First-principles data

compound & symmetry & case & theory & result & experimental value \\
\hline
selenium dioxide (SeO2) & Pna2_1 & - & r²SCAN+rVV10 & volume 14 Å³ per atom & SeO2 (P42/mbc): volume 14.58 Å³/atom (139 K, diffraction) \\
lithium copper vanadium sulfide (LiCu2VS4) & P-42m & temperature: 300 & Boltzmann equation in PET-MAD, on a structure that the potential relaxed and DFT didn't & share of the lattice thermal conductivity that is tunnelling between modes at 300 K by the Boltzmann equation in a learned potential 1.07 %; share of the heat-carrying phonons' scattering that is by four-phonon collisions at 300 K by the Boltzmann equation in a learned potential 14.9 %; free path beyond which half of the heat is carried at 300 K by the Boltzmann equation in a learned potential 82.0 nm; lattice thermal conductivity along a at 300 K by the Boltzmann equation in a learned potential 10.19 W/(m K); lattice thermal conductivity along b at 300 K by the Boltzmann equation in a learned potential 10.19 W/(m K); lattice thermal conductivity along c at 300 K by the Boltzmann equation in a learned potential 3.45 W/(m K) & - \\
lanthanum aluminum nitride (LaAlN2) & P2_12_12_1 & - & DFT (PBEsol) & bulk modulus 124 GPa & - \\
AgScTe2 & R3m & temperature: 300 & Boltzmann equation in PET-MAD, on a structure that the potential relaxed and DFT didn't & mean lattice thermal conductivity at 300 K by the Boltzmann equation in a learned potential 1.74 W/(m K); lattice thermal conductivity in its best direction at 300 K by the Boltzmann equation in a learned potential 2.02 W/(m K); lattice thermal conductivity in its worst direction at 300 K by the Boltzmann equation in a learned potential 1.20 W/(m K); ratio of the best direction's lattice thermal conductivity to the worst's at 300 K by the Boltzmann equation in a learned potential 1.68; mean lattice thermal conductivity with one isotope of each element at 300 K by the Boltzmann equation in a learned potential 1.75 W/(m K); mean width of the phonons, as a share of their frequency, at 300 K by the Boltzmann equation in a learned potential 4.98 % & - \\
tantalum carbide (TaC) & P6_3/mmc & - & r²SCAN+rVV10 & ratio of the second-greatest to the greatest of the three principal plasma energies 1; share of sunlight that a flat surface absorbs 33 %; transmittance of daylight through a film 10 nm thick 40 %; plasmonic quality −ε1/ε2 at 633 nm 0.78; reflectance at 633 nm 64 %; contrast of the reflectance between polarisations at 633 nm 5 points & - \\
iridium aluminum silicide (IrAlSi6) & R-3 & - & DFT (r2SCAN) & bulk modulus 136 GPa & - \\
columbite-(Mn) (manganese niobate) & - & - & r²SCAN+U & largest atomic moment 4.21 μB; magnetisation 0.00 T; lead of parallel spins over the best other order -1 meV per magnetic atom & - \\
Sr3PbS4 & I4/mmm & - & r²SCAN+rVV10 & shear modulus 34 GPa; Young's modulus 84 GPa & - \\
magnesium niobium oxide (MgNb6O16) & Cm & - & DFT (r2SCAN) & volume 12 Å³ per atom & - \\
lithium zinc aluminum sulfide (LiZn2AlS4) & I-4 & - & hybrid DFT (HSE06) & volume 20 Å³ per atom & - \\
PdAlSi & F-43m & - & DFT (r2SCAN) & volume 16 Å³ per atom & - \\
Li4C4As & P2_1/m & - & DFT (r2SCAN) & net magnetic moment 0.0 μB per atom & - \\
TaW2Si4N9 & P3m1 & - & DFT (r2SCAN) & shear modulus 88 GPa; Young's modulus 214 GPa & - \\
silver gold gallium telluride (Ag3AuGa4Te8) & P222_1 & - & r²SCAN+rVV10 & density 6.30 g/cm³; energy above competing phases 10 meV/atom; cohesive energy 3.12 eV/atom & - \\
Be11Si7O22N2 & P1 & - & hybrid DFT (HSE06) & calculated band gap 6.7 eV & - \\
Tl2Pb2Zr2TaNbO12 & Pm & (111) surface & DFT (r2SCAN) & surface energy 1.0 J/m² & - \\